Co$_{3}$Ge$_{4}$(20-1) slab [C2/m]
functional: r2SCAN
vacuum work function: 4.48 eV

clinopyroxene CaZnGe$_{2}$O$_{6}$ [C2/c]
functional: r2SCAN
modulus of rigidity: 50 GPa
elastic modulus: 130 GPa

Sc$_{12}$Ni$_{6}$Sn [Im-3]
functional: r2SCAN
average volume per atom: 19.3 Å³ per atom

In$_{2}$V$_{2}$O$_{7}$ [Fd-3m]
functional: r2SCAN
remark: the magnetic order is undecided
maximum local magnetic moment: 0.80 μB
saturation magnetization: 0.20 T
absolute spin polarisation at the Fermi level: 97 %
energy by which FM order is favored over the best competing order: 1 meV per magnetic atom

Sc$_{3}$In [Pm-3m]
functional: r2SCAN
mean formation energy of a set of vacancies: 1.78 eV

Zr15TiO32 [P1]
functional: r2SCAN
computed band gap E$_{g}$: 3.39 eV

cubic PbHfO3 [Pm-3m]
functional: an optimally tuned hybrid (PBE-based)
optimally tuned short-range exact-exchange fraction: 20.7 %
⟨r²⟩ − ⟨r⟩² of the Wannier function used for tuning: 2.72 Å²

CrGa2 [I4/mmm], (110) surface, slab: large
functional: RPBE
DFT-RPBE OH adsorption energy: -0.124 eV

BaLaGaO4 [P212121]
functional: the study of doping limits (r2SCAN, against HSE06's band edges)
p-type Fermi-level pinning energy above the valence-band maximum: 1.23 eV

MgAl10O16 [R3m]
functional: r2SCAN+rVV10
modulus of rigidity: 113 GPa
elastic modulus: 288 GPa

AgCuP2S2 [P21/m]
functional: the study of doping limits (r2SCAN, against HSE06's band edges)
p-type Fermi-level pinning energy above the valence-band maximum: -0.88 eV
upper limit of the Fermi level under n-type doping, measured down from the CBM: -0.05 eV
min(n-type doping limit below CBM, p-type doping limit above VBM): -0.88 eV

BaCu$_{2}$S$_{2}$ [P-3m1]
functional: r2SCAN
calculated density: 5.44 g/cm3
E$_{coh}$: 4.18 eV per atom

B19 WIr [Pmma], (001) surface
functional: r2SCAN
remark: on (001), next to Ir and W
energy barrier for dissociating gaseous N$_{2}$ on the surface (r²SCAN): 0.78 eV
r2SCAN E$_{act}$ for N$_{2}$_ads dissociation: 1.18 eV
DFT-r2SCAN transition-state energy for bond cleavage in N$_{2}$: 0.779 eV
N$_{2}$ dissociated-state energy with the fragments next to each other (r2SCAN meta-GGA): 0.10 eV

Ta18AlGe11 [C2], (31-1) surface
functional: r2SCAN
surface energy: 1.82 J m⁻²

PtAg3 [Pm-3m], (100) surface
functional: r2SCAN
surface energy: 1.28 J m⁻²

BiGaS$_{3}$ [P2$_{1}$/c]
functional: r2SCAN+rVV10
compression modulus: 35 GPa

CsYI$_{4}$(331) slab [C2/c]
functional: r2SCAN+rVV10
remark: perhaps lowered by a distortion
surface energy: 0.12 J m⁻²

TaRh$_{6}$In$_{5}$ [Cmmm]
functional: r2SCAN
calculated density: 11.59 g/cm3
energy relative to competing phases: 3 meV per atom
E$_{coh}$: 4.92 eV per atom
DOS at the Fermi level: 0.35 per eV per atom

Sr$_{5}$Bi$_{2}$Te$_{2}$S$_{6}$ [P-3m1]
functional: r2SCAN+rVV10
calculated density: 5.00 g/cm3
energy relative to competing phases: 9 meV per atom
E$_{coh}$: 4.32 eV per atom

Ca$_{2}$Ga$_{2}$GeO$_{7}$ [Cmm2]
functional: a hybrid's calculation of manganese's light (HSE06 ΔSCF on r2SCAN+U's structure, scaled to measurement)
E$_{em}$(Mn²⁺): 2.105 eV

KMgIn3 [I-4m2]
functional: r2SCAN
modulus of rigidity: 18 GPa
elastic modulus: 46 GPa

ZrPt(111) slab [Cmcm]
functional: r2SCAN
E$_{ad}$ of F using r²SCAN: -2.083 eV

Ba$_{8}$La$_{15}$GaO$_{32}$ [R-3m], without spin polarization
functional: HSE06
average volume per atom: 19.9 Å³ per atom

ScRh$_{4}$Si$_{2}$(001) slab [Pnma]
functional: r2SCAN
vacuum work function: 4.57 eV